DFT results

* LiCu5 in P6/mmm: LDA average DOS within approximately ±0.2 eV of the Fermi level 0.296 states/eV per atom
* PdNi3 in P4/mmm, -1.2% uniaxial strain along [110]: PBE magnetic moment per atom 0.57 μB per atom [experiment: unstrained Ni0.75Pd0.25 (alloy, Fm-3m): saturation moment per atom = 0.59 μB]
* lead(II) bromide in R-3m, started as R-3m (form 1): HSE06@PBE calculated direct band gap 3.286 eV [experiment: PbBr2 (Pnma): band gap = 4.23 eV (from exciton spectrum)]
* rock-salt InN in Fm-3m: optB88-vdW bulk modulus B 157 GPa [experiment: bulk modulus = 163 GPa (rock-salt, high-pressure phase, zero-pressure value, energy-dispersive XRD)]
* rhombohedral BaTiO3 in R3m, +1% biaxial strain in the (0001) plane: PBEsol direction-averaged hole mass m_h (harmonic mean) 1.336 m₀, E_strain 2.422 meV/atom, half-trace of the in-plane stress tensor (compression negative) 3.129 GPa
* In3GaSe3S in P3m1, -1.2% biaxial strain in the (0001) plane: PBE+D3(BJ) calculated direct band gap 0.633 eV
* ordered Cd0.5Hg0.5Te in P3m1: Stillinger-Weber (force field) (remark: without LO-TO splitting) top zone-centre optical mode 198 cm^-1
* 1T-hafnium diselenide: GW (G0W0 from PBEsol) calculated band gap E_g 0.87 eV [experiment: band gap = 1.22 eV (CdI2-type layered hexagonal, single crystal, 300 K, optical absorption)]
* FeMnVO6 in P4_2nm: PBE+U lattice parameter along the a axis 4.562 Å, unit-cell parameter c 8.798 Å
* HfWN2 in P-6m2: PET-OMat-S (machine-learned potential) minimum optical phonon frequency ω_min at the Γ point (imaginary modes negative) 126.7 cm^-1
* zirconium dioxide in P4_2/nmc, +1.2% uniaxial strain along [001]: PBEsol E_strain 1.239 meV/atom, uniaxial stress (+ tensile, − compressive) 3.377 GPa
* WV2ReS8 in Pmm2: r2SCAN+rVV10 calculated band gap E_g 0.00 eV
* LuTlPI in R3m, -3.6% biaxial strain in the (0001) plane, other dimensions held: PBE+D3(BJ) E_strain 22.78 meV/atom, half-trace of the in-plane stress tensor (compression negative) -3.625 GPa
* double perovskite Ba2YBiO6: LDA volume per atom 15.4 A^3/atom [experiment: volume = 15.73 Å³/atom (diffraction)]
* MgCdTe2 in R3m, -0.75% biaxial strain in the (0001) plane: HSE06 calculated band gap E_g 2.20 eV
* EuCoZn12 in Fm-3c: PBE+U highest spin moment of any atom 6.740 μB
* Cd2SiMoO7 in Cm: PBEsol (remark: doubtful) electron effective mass 3.72 m₀
* Tl6AsSbO6 in Cm: HSE06@PBE calculated direct band gap 2.005 eV
* Ca2RuCrO6 in P4/mmm: PBE+U highest spin moment of any atom 2.770 μB
* In2GaAs3 in P3m1: r2SCAN Hill-averaged shear modulus G_H 32.67 GPa, Young's modulus (Voigt–Reuss–Hill average) 83.15 GPa, elastic stiffness coefficient c11 109.1 GPa, elastic stiffness coefficient c12 38.90 GPa, elastic stiffness coefficient c13 32.85 GPa, elastic stiffness coefficient c33 121.5 GPa
* cubic potassium hexabromoplatinate: TASK electron effective mass 0.60 m₀
* CsCl-type LiAg: r2SCAN ν_H 0.374
* ordered In0.75Ga0.25N in P-43m, +1.5% biaxial strain in the (001) plane: GFN1-xTB (tight binding) volume per atom 16.3 A^3/atom
* Ru in Im-3m: BLYP average DOS within approximately ±0.2 eV of the Fermi level 2.228 states/eV per atom, average band velocity magnitude at E_F 3.360 10⁵ m/s
* CuGaCr2Se6 in R3, +1% uniaxial strain along [0001]: PBEsol magnetic moment per atom 0.43 μB per atom
* InGaTeSe in P2/m, +1.6% uniaxial strain along [001]: r2SCAN average DOS within approximately ±0.4 eV of the Fermi level 0.341 states/eV per atom, E_strain 0.856 meV/atom, uniaxial stress (+ tensile, − compressive) 0.685 GPa
* InAl2PAs2 in Cm: GW (G0W0 from PBE) calculated band gap E_g 1.87 eV
* Sc2InGaO6 in R3, -2% uniaxial strain along [0001]: revPBE electron effective mass 0.40 m₀
* PtTaVS6, 2D form: r2SCAN work function 5.53 eV
* ordered Ta0.75Nb0.25C in Pm-3m: SevenNet-l3i5 (machine-learned potential) volume per atom 11.3 A^3/atom
* Au in Im-3m: MACE-MPA-0 (machine-learned potential) volume per atom 18.2 A^3/atom [experiment: Au (Fm-3m): volume = 16.88 Å³/atom (293 K, diffraction)]
* Sr2FeTaO6 in P4/mmm, +1% uniaxial strain along [100]: MACE-MPA-0 (machine-learned potential) E_strain 0.981 meV/atom, uniaxial stress (+ tensile, − compressive) 2.361 GPa